DFT results

crystal  symmetry  case  experimental value  functional  remark  calculated energy gap [eV]
TeMoO₆  P4/mbm, tetragonal  -  -  HSE  -  1.40
ordered Na₀.₅Li₀.₅H  P4/mmm, tetragonal  +1% equibiaxial strain in (001)  -  HSEsol  -  4.56
lutetium niobate (LuNbO₄)  P-4m2, tetragonal  -  -  HSE03  -  2.78
CuGaSiO₄  Cc, monoclinic  +1.5% equibiaxial strain in (001)  -  HSE06+D4  -  1.80
Ba2ScNbO6  Pmm2  -  -  HSE  -  2.32
hexagonal zinc sulfide  -  -  band gap 3.91 eV (2H, 2 K, gap at Gamma)  HSE06@PBE  -  3.49
Ga₂SbP₂As  Imm2, orthorhombic  -  -  PBEsol+D3(BJ)  -  0.00
Cs₂InAlH₆  Fm-3m, cubic  -  -  HSE  -  0.91
β-chromium phosphate  -  -  -  PBE0  not the ground state  4.36
ordered Mg₀.₂₅Zn₀.₇₅O  Cm, monoclinic  +3% equibiaxial strain in (001)  Mg0.25Zn0.75O (alloy, wurtzite, P63mc): band gap 3.8 eV (film, 300 K, optical absorption)  PW91  -  1.22
Mn₃AgN  P-4m2, tetragonal  -1.5% (001) biaxial strain, out-of-plane dimension fixed  -  GGA-PBE  -  0.00
Fe₃Sn  Fm-3m, cubic  collinear AFM, moments changing sign from one (110) plane to the next  -  GGA-PBEsol  -  0.00
Ge2ZnO3  C2/m  -  -  HSE06@PBE  -  2.85
Mg3Zn2O5  R-3m  -  -  PBE0+D4  -  4.98
CuSnAl₂S₅  P3m1, trigonal  pressurized to 2 GPa  -  GGA-PBE  -  0.00
ordered Ga₀.₂₅Al₀.₇₅N  Pm, monoclinic  -3% uniaxial deformation along [100], cell otherwise fixed  Ga0.25Al0.75N (alloy, wurtzite, P63mc): band gap 5.25 eV (film, 300 K, deep-UV photoluminescence)  GGA-PBE  -  3.49